With WC, we obtain for GeO2 (Pa-3) (remark: without LO-TO splitting) a maximum zone-center phonon frequency (no LO-TO splitting) of 687 1/cm. Experimentally, GeO2 (rutile, P42/mnm) has a highest zone-centre phonon of 870 cm⁻¹ (single crystal, B2g, Raman).

With MACE-MPA-0 (machine-learned potential), we obtain for AlB2-type CaSi2 (P6/mmm) (at 2.5 GPa) (remark: without LO-TO splitting) a maximum zone-center phonon frequency (no LO-TO splitting) of 395 1/cm. When CaSi2 (layered Zintl phase, R-3m) at ambient pressure is measured, the highest zone-centre phonon is 415 cm⁻¹ (powder, Raman spectroscopy).

Calculations on cubic F6 Mg1 Ti1 (Fm-3m, #225) with SOGGA (remark: without LO-TO splitting) yield a maximum zone-center phonon frequency (no LO-TO splitting) of 670 1/cm.

With r2SCAN, we obtain for orthorhombic Cd1 Li2 Se2 Si1 Te2 (Fmm2, #42) (remark: without LO-TO splitting) a maximum zone-center phonon frequency (no LO-TO splitting) of 405 1/cm.

Calculations on orthorhombic Ca2 F1 P1 (Pmmn, #59) (+3% equibiaxial strain in (001)) with HSE06 (remark: without LO-TO splitting) yield a maximum zone-center phonon frequency (no LO-TO splitting) of 325 1/cm.

With PBEsol, we obtain for orthorhombic Ag2 S2 Se2 Si1 Zn1 (Fmm2, #42) (in the unit cell of Ag₂ZnGeS₂Se₂) (remark: without LO-TO splitting) a maximum zone-center phonon frequency (no LO-TO splitting) of 443 1/cm.

With r2SCAN, we obtain for hexagonal Co3 Si1 (P6₃/mmc, #194) (uniaxial ε_[0001] = +2.4%, ε⊥ = 0) (remark: without LO-TO splitting) a maximum zone-center phonon frequency (no LO-TO splitting) of 350 1/cm.

Calculations on rhombohedral Al2 As3 In3 Sb2 (R3m, #160) (-1.5% equibiaxial strain in (10-10)) with r2SCAN (remark: without LO-TO splitting) yield a maximum zone-center phonon frequency (no LO-TO splitting) of 369 1/cm.